DFT results

Q: What does vdW-DF-cx give for At3 In1 [#12] (remark: doubtful: it includes the strain energy of another functional's geometry)?
A: The formation energy is -0.50 eV per atom.

Task: estimate the DFT (r2SCAN) result for tetragonal zircon BiVO4 [I41/amd] (+4.5% uniaxial strain along [001], other dimensions held).
Answer: energy relative to the unstrained cell 21.84 meV/atom and uniaxial stress, positive in tension 10.43 GPa

Task: estimate the DFT (PBEsol) result for Ruddlesden-Popper strontium orthotitanate [#139].
Answer: lowest optical phonon at the zone centre (negative if imaginary) 112.8 cm⁻¹, mean electronic relative permittivity 5.026, long-wavelength refractive index (mean over directions) 2.242 and birefringence (extraordinary less ordinary index) -0.066
Experiment gives it an electronic permittivity of 4.5 (powder, infrared reflectivity fit).

Task: estimate the DFT (PBEsol) result for N2 Sn1 Sr1 [#122].
Answer: volume 16.7 Å³ per atom